DFT results

Q: What does DFT-PBE give for PbSiSb2 (P3m1) (remark: doubtful)?
A: The ⟨v$_F$⟩ is 7.769 10⁵ m/s.

Q: What does r2SCAN+rVV10 give for InSn3 (Fm-3m) (remark: doubtful)?
A: The ⟨v$_F$⟩ is 11.00 10⁵ m/s.

Task: estimate the PBE+D3(BJ) result for 4H-Ag (P63/mmc) (+4.5% shear strain between [0001] and [11-20]).
Answer: ⟨v$_F$⟩ 13.14 10⁵ m/s

Task: estimate the DFT-r2SCAN result for HgScPd$_2$ (Fm$\bar{3}$m) (in the Pd$_2$AuHg lattice) (remark: doubtful).
Answer: ⟨v$_F$⟩ 6.419 10⁵ m/s

Task: estimate the DFT (LDA) result for MnTe (P6$_3$/mmc) (+0.5% equibiaxial strain in (11$\bar{2}$0)).
Answer: ⟨v$_F$⟩ 3.240 10⁵ m/s, maximum atom-resolved spin moment 4.198 μ_B, ΔE vs. the undeformed cell 0.202 meV per atom and avg. in-plane stress (+ = tension) 0.472 GPa
Measurements on MnTe (P63/mmc) find an ordered moment of 4.62 μB (for Mn, at 2 K, by neutron diffraction, on a single crystal).

Q: What does DFT-PBEsol give for Ti$_2$Ni (Fm$\bar{3}$m) (remark: doubtful)?
A: The ⟨v$_F$⟩ is 2.029 10⁵ m/s.

Task: estimate the DFT-PBE result for CrPb (P63/mmc) (remark: not the ground state; doubtful).
Answer: ⟨v$_F$⟩ 4.310 10⁵ m/s

Task: estimate the DFT-PBE result for AuAg (P-6m2).
Answer: ⟨v$_F$⟩ 12.40 10⁵ m/s, isotropic shear modulus μ (Hill approximation) 26.42 GPa, VRH-averaged elastic modulus E 73.50 GPa, Hill-averaged Poisson ratio 0.391, isotropic aggregate V$_P$ 3.233 km/s and shear sound speed (polycrystalline) 1.367 km/s

Task: estimate the DFT-PBE result for L10 CuNi (+3% equibiaxial strain in (100)).
Answer: ⟨v$_F$⟩ 2.691 10⁵ m/s and ΔE vs. the undeformed cell 16.56 meV per atom

Q: What does optB88-vdW give for AuCu3-type Sn$_3$Y (-2.4% strain applied along the [111] axis)?
A: The ⟨v$_F$⟩ is 6.610 10⁵ m/s, the ΔE vs. the undeformed cell is 2.343 meV per atom and the axial stress under uniaxial loading (tensile positive) is -1.280 GPa.

Task: estimate the DFT-PBE result for YSi$_3$ (Pm$\bar{3}$m) (under an applied pressure of 10 GPa).
Answer: ⟨v$_F$⟩ 7.582 10⁵ m/s

Task: estimate the optB88-vdW result for AuGaTe2 (P3m1) (-1% biaxial strain in the (0001) plane) (remark: doubtful).
Answer: ⟨v$_F$⟩ 3.480 10⁵ m/s